At the r2SCAN level, NbPd in #10 shows a formation energy of -0.30 eV/atom.
According to LDA, Pb3Cd2S5 in #12 (remark: doubtful: it includes the strain energy of another functional's geometry) has a formation energy of -0.57 eV/atom.
At the r2SCAN level, YLuTi2O7 in C2 shows a formation energy of -3.65 eV/atom.
According to vdW-DF3-opt2, magnesium thioaluminate in #166 has a formation energy of -1.34 eV/atom.
According to LDA, TiVMo2N4 in #156 (remark: doubtful: it includes the strain energy of another functional's geometry) has a formation energy of -1.24 eV/atom.
According to LDA, Zr5Ni4Al in #83 (remark: doubtful: it includes the strain energy of another functional's geometry) has a formation energy of -0.44 eV/atom.
According to SCAN+rVV10, IrTl2SbO8 in #65 has a formation energy of -1.01 eV/atom.
At the HSE06+D3(BJ) level, C2H4FNO in #2 (remark: doubtful: it includes the strain energy of another functional's geometry) shows a formation energy of -0.68 eV/atom.
According to PBEsol, LuScSe2 in #164 has a formation energy of -1.68 eV/atom.
According to optB88-vdW, CdGaAlSe2TeS in #1 (remark: doubtful: it includes the strain energy of another functional's geometry) has a formation energy of -0.73 eV/atom.
At the RPA@PBEsol level, FeGeAl in #107 (remark: doubtful: it includes the strain energy of another functional's geometry) shows a formation energy of -0.12 eV/atom.
At the PET-OMat-S (machine-learned potential) level, MgSc2Ir in #123 shows a formation energy of -0.56 eV/atom.
At the r2SCAN level, Mg4CoCu3 in P4/mmm shows a formation energy of 0.01 eV/atom.
According to PBEsol, NbCo2Sn in Fm-3m has a formation energy of -0.17 eV/atom.
According to TM, wurtzite magnesium sulphide in #186 has a formation energy of -1.48 eV/atom. When MgS (Fm-3m) is measured, the formation enthalpy is -345 kJ/mol (298 K, thermochemical tables).
According to r2SCAN+rVV10, platinum(IV) selenide in #14 has a formation energy of -0.33 eV/atom.
According to PBEsol, In2Al3As4Bi in I-4m2 has a formation energy of -0.20 eV/atom.
According to r2SCAN, LaAlPAs in Cm has a formation energy of -1.00 eV/atom.
According to r2SCAN+D3(BJ), ordered In0.75Ga0.25Te0.5Se0.5 in #160 has a formation energy of -0.50 eV/atom.
At the mBEEF level, TaPd3Si5 in #44 shows a formation energy of -0.14 eV/atom.
At the r2SCAN-L level, ZrPtS4 in #109 (remark: doubtful: it includes the strain energy of another functional's geometry) shows a formation energy of -0.80 eV/atom.
According to PBEsol, Sc2Pd3Ag in #99 has a formation energy of -0.68 eV/atom.
At the r2SCAN level, mercury(II) tungstate in #88 shows a formation energy of -1.64 eV/atom. When HgWO4 (C2/c) is measured, the formation enthalpy is -1.62 eV/atom (298 K).
At the LDA level, Ga2SiO in #122 (remark: doubtful: it includes the strain energy of another functional's geometry) shows a formation energy of -0.63 eV/atom.
According to rev-vdW-DF2, SbAsTe3 in C2/m has a formation energy of -0.05 eV/atom.
At the MS-B86bl level, Cs2LiCoF6 in #164 shows a formation energy of -2.40 eV/atom.
According to AM05, Tl2MgH4 in I4/mmm has a formation energy of 0.16 eV/atom.
At the LDA level, MoCoGaC in #187 (remark: doubtful: it includes the strain energy of another functional's geometry) shows a formation energy of -0.14 eV/atom.
According to LDA, Pb6SSe3Te2 in #156 (remark: doubtful: it includes the strain energy of another functional's geometry) has a formation energy of -0.47 eV/atom.
At the rVV10 level, B2 neptunium monoarsenide shows a formation energy of -0.68 eV/atom.
According to MACE-MPA-0 (machine-learned potential), ZnTiP2O8 in C2/m has a formation energy of -2.47 eV/atom.
At the LDA level, IrCuO4 in #109 (remark: doubtful: it includes the strain energy of another functional's geometry) shows a formation energy of -1.02 eV/atom.